IrRh2Fe3Pt2 (No. 69) / DFT (LDA) (remark: doubtful: it includes the strain energy of another functional's geometry) / formation energy per atom: -0.07 eV/atom
C7H4Cl2Se (No. 11) / PBEsol+D3(BJ) (remark: doubtful: it includes the strain energy of another functional's geometry) / formation energy per atom: 0.15 eV/atom
CdSr2O3 (No. 15) / DFT-r2SCAN / formation energy per atom: -2.39 eV/atom
PuH3 (No. 194) / DFT-r2SCAN / formation energy per atom: -0.61 eV/atom [measured: PuH3 (phase not stated): formation enthalpy -33 kcal/mol (298 K)]
full-Heusler ZrCo2Ga (No. 225) / PET-OMat-S (machine-learned potential) / formation energy per atom: -0.45 eV/atom
Y5Te7 (No. 12) / DFT-PBEsol / formation energy per atom: -1.41 eV/atom
ordered Sn0.25Ge0.75O (No. 166) / DFT-PBEsol / formation energy per atom: -0.98 eV/atom
ZrTe5 (Cmcm) / DFT-PBEsol (remark: doubtful: it includes the strain energy of another functional's geometry) / formation energy per atom: -0.47 eV/atom
Ga4CO4 (No. 36) / DFT-r2SCAN / formation energy per atom: -1.54 eV/atom
GeBi2Te4 (No. 166) / rev-vdW-DF2 / formation energy per atom: -0.19 eV/atom [measured: formation enthalpy -149.8 kJ/mol, or -0.2218 eV/atom (298 K, EMF)]
In2Al2AsSb3 (No. 42) / DFT-PBEsol / formation energy per atom: -0.13 eV/atom
L10 FePt / MACE-MPA-0 (machine-learned potential) / formation energy per atom: -0.23 eV/atom [measured: formation enthalpy -45.9 kJ/mol, or -0.238 eV per atom (give or take 0.02)]